Computed values

At the rev-vdW-DF2 level, WTaSe3Te (space group P3m1) (+1.2% (0001) biaxial strain) shows a volume of 22.9 Å³/atom.

According to LDA, ordered Hf0.5Zr0.5O2 (space group Pmmn) (+1% [100] uniaxial strain, lateral dimensions fixed) has a mean distance to the nearest neighbour of 2.066 Å, a shortest distance from Zr to its first shell of neighbours of 2.068 Å and a longest distance from Zr to its first shell of neighbours of 2.338 Å.

According to PET-MAD-S 1.6 (machine-learned potential), In3Ga2Al3P8 (space group Cm) has a volume of 22.3 Å³/atom.

At the PBE level, Ta2NbN3 (space group Pmc21) (+1% biaxial strain in the (100) plane) shows a longest distance from N to its first shell of neighbours of 2.198 Å and a strain normal to the (100) plane of -0.433 %.

According to PBE, Sr (strontium) (space group P6_3/mmc) has a volume of 57.1 Å³/atom. Experiment gives Sr (Fm-3m) a volume of 56.32 Å³/atom (diffraction).

At the PW91 level, a 2D form of AlCl3 (aluminum trichloride) (in-plane εxx = εyy = +3%) shows a lowest optical phonon at the zone centre (negative if imaginary) of 98.33 cm⁻¹.

At the r2SCAN level, LiNO3 (lithium nitrate) (space group R-3c) shows a density of 2.454 g/cm³, a mean distance to the nearest neighbour of 1.431 Å, a lattice constant a of 4.664 Å, a lattice constant c of 14.86 Å and a mean distance from the Li site to its 6 nearest neighbours of 2.121 Å. Experimentally, it has a density of 2310 kg/m³ and a = 4.692, c = 15.206 Å (calcite type (NaNO3 structure), hexagonal cell, 293 K).

According to MACE-MPA-0+D3(BJ) (machine-learned potential), AgAlPt3O8 (space group R3m) (+2% biaxial strain parallel to (0001), zero out-of-plane strain) has an energy relative to the unstrained cell of 10.32 meV/atom and a mean in-plane stress, positive in tension of 6.684 GPa.